Computed values

Ni5AlSe2, two-dimensional crystal / LDA / vacuum work function: 5.02 eV
Ta2IrAl3(10-10) surface [P63/mmc, no. 194], film thickness 4.4 Å / r2SCAN / vacuum work function: 3.97 eV
Zr2CrZn(110) surface [P4/mmm, no. 123], film thickness 9.2 Å / r2SCAN / vacuum work function: 4.12 eV
Zr2Ge, (100)-oriented slab, ~10 Å thick, outermost Zr replaced by Ti / HISS (remark: doubtful) / vacuum work function: 3.78 eV
Na [Im-3m], (111) surface, 19.3 Å film / r2SCAN / vacuum work function: 2.62 eV; vs measured: Na (Im-3m): work function = 2.75 eV
MgPd2Cu, (110) film, about 11 Å thick, with Au for the outermost Cu / HSE06 / vacuum work function: 4.33 eV
SrMgPd(100) surface [Pnma, no. 62], film thickness 15.0 Å / mBEEF / vacuum work function: 3.63 eV
Zr3Ga5(110) surface [Cmcm, no. 63], film thickness 11.0 Å / HSE06 / vacuum work function: 4.21 eV
TbRh2B2C(100) surface [I4/mmm, no. 139], film thickness 7.5 Å / PBEsol / vacuum work function: 4.40 eV
PdHg(001) surface [P213, no. 198], film thickness 10.4 Å / WC / vacuum work function: 4.17 eV
Zr6Ga2Al(10-10) surface [P-62m, no. 189], film thickness 6.5 Å / PBEsol / vacuum work function: 3.67 eV
ordered Hf0.5Zr1.5Au(110) surface [P4mm, no. 99], film thickness 4.6 Å / r2SCAN / vacuum work function: 4.01 eV
ordered Ba0.75Sr0.25, (001)-oriented slab, ≈14-Å-thick layer, film plane {110} in the underlying cubic frame, outermost Ba exchanged for Hg / PBEsol / vacuum work function: 2.75 eV
Au6CuAl2 [Fmmm], (001) surface, 6.2 Å film / HSE06 / vacuum work function: 4.66 eV
LaAu2(110) surface [Imma, no. 74], film thickness 9.8 Å / HSE12s / vacuum work function: 3.35 eV
AuCuSn2(10-10) surface [P-3m1, no. 164], film thickness 11.0 Å / PBEsol / vacuum work function: 4.38 eV